{"formula": "WFeCu2Sb2", "sg": "P4mm", "case": "+4.5% uniaxial strain along [110]", "xc": "TPSS", "net magnetic moment [μB per atom]": 0.0}
{"formula": "YSbGa₄Al₂N₈", "sg": "I-4m2", "xc": "DFT (PBE)", "density [g/cm³]": 5.178, "mean distance to the nearest neighbour [Å]": 1.991, "lattice constant a [Å]": 6.706, "lattice constant c [Å]": 9.350, "mean distance from the Sb site to its 4 nearest neighbours [Å]": 2.231}
{"formula": "MnPdNi₆", "sg": "P4/mmm", "xc": "PET-OMat-S (machine-learned potential)", "shear modulus (Hill average) [GPa]": 82.07, "Young's modulus (Hill average) [GPa]": 213.4, "elastic constant C11 [GPa]": 240.6, "elastic constant C12 [GPa]": 152.2, "elastic constant C13 [GPa]": 142.6, "elastic constant C33 [GPa]": 244.7}
{"formula": "hcp K", "xc": "DFT (PBE)", "remark": "without LO-TO splitting", "highest zone-center phonon frequency [cm⁻¹]": 74}
{"formula": "YCrO₃", "sg": "Pnma", "case": "+3% biaxial strain in the (001) plane", "xc": "BLYP", "remark": "not the ground state", "net magnetic moment [μB per atom]": 0.6}
{"formula": "Tl₂MgZnH₆", "sg": "Fm-3m", "case": "+0.8% biaxial strain in the (110) plane", "xc": "DFT-LDA", "remark": "doubtful", "hole mass (harmonic mean over directions) [m_e]": 0.676}
{"formula": "MnFePd6", "sg": "P4/mmm", "xc": "MS2", "net magnetic moment [μB per atom]": 1.2}
{"formula": "CaCdZnSb₂", "sg": "P3m1", "case": "+1% biaxial strain in the (0001) plane", "xc": "DFT (PBE)", "density of states within about 0.2 eV of the Fermi level [states/eV per atom]": 0.047, "energy relative to the unstrained cell [meV/atom]": 1.286, "mean in-plane stress, positive in tension [GPa]": 0.776}
{"formula": "HfTiSe₂Te₂", "sg": "P2/m", "xc": "MACE-MPA-0 (machine-learned potential)", "shear modulus (Hill average) [GPa]": 10.95, "Young's modulus (Hill average) [GPa]": 24.76, "Poisson's ratio (Hill average)": 0.130, "longitudinal speed of sound in a polycrystal [km/s]": 2.034, "transverse speed of sound in a polycrystal [km/s]": 1.327, "elastic Debye temperature [K]": 141.8}
{"formula": "ZrCo₂H₄", "sg": "I4₁/a", "case": "on the lattice of ZrV2H4", "xc": "DFT (PBEsol)", "density of states within about 0.4 eV of the Fermi level [states/eV per atom]": 0.621, "spin polarisation near the Fermi level [%]": -51.08, "largest spin moment on one atom [μB]": 1.239}
{"formula": "Nb₂Ni₂GeSi₃", "sg": "Pm", "xc": "WC", "remark": "doubtful: it includes the strain energy of another functional's geometry", "formation energy [eV per atom]": -0.4}
{"formula": "CdZn4SSe4", "sg": "Imm2", "xc": "DFT (PBEsol)", "mean electron effective mass [electron masses]": 0.10}
{"formula": "AgBiF₄", "sg": "Cmmm", "xc": "DFT (PBE)", "mean electron effective mass [electron masses]": 0.86}
{"formula": "hexagonal ZnS", "case": "-2.4% biaxial strain in the (11-20) plane", "xc": "Stillinger-Weber (force field)", "volume [Å³ per atom]": 19, "experiment": "unstrained ZnS (P63mc): volume 19.81 Å³/atom (diffraction)"}
{"formula": "InGaSb₂", "sg": "P3m1", "case": "-3% biaxial strain in the (0001) plane, other dimensions held", "xc": "DFT (PBE)", "remark": "without LO-TO splitting", "highest zone-center phonon frequency [cm⁻¹]": 208}
{"formula": "NiAgCu2", "sg": "R3m", "xc": "SevenNet-l3i5 (machine-learned potential)", "shear modulus (Hill average) [GPa]": 36.17, "Young's modulus (Hill average) [GPa]": 99.79, "elastic constant C11 [GPa]": 217.8, "elastic constant C12 [GPa]": 118.8, "elastic constant C13 [GPa]": 95.71, "elastic constant C33 [GPa]": 194.0}
{"formula": "trigonal Te", "case": "+0.8% biaxial strain in the (0001) plane", "xc": "rev-vdW-DF2", "lowest optical phonon at the zone centre (negative if imaginary) [cm⁻¹]": 81.56}
{"formula": "Al₂B₃N₃P₂", "sg": "Cm", "case": "at 5 GPa", "xc": "HSE03", "theoretical band gap [eV]": 1.3}
{"formula": "La8N4S3Se3", "sg": "Pm", "case": "-1.5% biaxial strain in the (001) plane", "xc": "CHGNet 0.3.0 (machine-learned potential)", "energy relative to the unstrained cell [meV/atom]": 2.463, "mean in-plane stress, positive in tension [GPa]": -1.014}
{"formula": "KNaNb2O6", "sg": "R3", "xc": "SCAN", "remark": "doubtful", "hole mass (harmonic mean over directions) [m_e]": 1.881}
{"formula": "RbKHg₂F₆", "sg": "P4/mmm", "xc": "DFT (PBEsol)", "remark": "doubtful", "theoretical band gap [eV]": 0.6}
{"formula": "Rb₂WCl₃I₃", "sg": "R3m", "xc": "SevenNet-0 (machine-learned potential)", "formation energy [eV per atom]": -1.2}
{"formula": "cubic Laves phase ZrMn₂", "xc": "DFT (PBEsol)", "volume [Å³ per atom]": 14}
{"formula": "VNi₂B₁₂", "sg": "C2/c", "xc": "DFT (PBE)", "volume [Å³ per atom]": 8}